## A15 AuNb3, +3% biaxial strain in the (111) plane, other dimensions held
DFT-HSE06 results
computed band gap E_g: 0.00 eV
expt.: unstrained AuNb3 (Pm-3n): band gap 0 eV (a metal, no gap)

## AlGa5N2P4 in P3m1, +0.8% biaxial strain in the (11-20) plane
AM05 results
computed band gap E_g: 0.00 eV

## Ca3BAsO3 in P63/mmc
DFT-r2SCAN results
computed band gap E_g: 2.82 eV

## InZr4AlC2 in P-6m2
DFT-PBEsol results
computed band gap E_g: 0.00 eV

## cubic Na3Sb in Fm-3m, +0.75% biaxial strain in the (001) plane
rMGGAC results
computed band gap E_g: 1.50 eV
expt.: Na3Sb (hexagonal, Na3As type, P63/mmc): band gap 1.1 eV (n-type)

## Co3Al2Ge2 in Immm, -0.5% biaxial strain in the (100) plane
DFT-r2SCAN results
computed band gap E_g: 0.00 eV

## KLiPdCl6 in P312
DFT-HSE06 results
computed band gap E_g: 2.71 eV

## barium titanium sulfide in R-3c, on the lattice of BaHfS3
r2SCANh results
computed band gap E_g: 0.82 eV
expt.: unstrained BaTiS3 (quasi-1D hexagonal, P63cm): band gap 0.28 eV (optical absorption)

## HgCdZnMgSe4 in I-4
DFT-HSE06 results
computed band gap E_g: 1.66 eV

## Al2NP in R3m
HSE06+D3(BJ) results
computed band gap E_g: 0.33 eV

## NbAg3Se2Te2 in Cmm2
evGW0@r2SCAN results
computed band gap E_g: 2.21 eV

## Nb2TaHfN4 in P4mm
DFT-HSE06 results
computed band gap E_g: 0.00 eV

## Ag2SrBaAs2 in P-3m1
AM05 results
computed band gap E_g: 0.00 eV

## D022 Pd3Nb, -0.5% biaxial strain in the (110) plane
r2SCAN-L results
computed band gap E_g: 0.00 eV

## Ni4PtZr in F-43m, at 2.5 GPa
HSE03 results
computed band gap E_g: 0.00 eV

## Cd3STeSe in Cm
HISS results
computed band gap E_g: 1.55 eV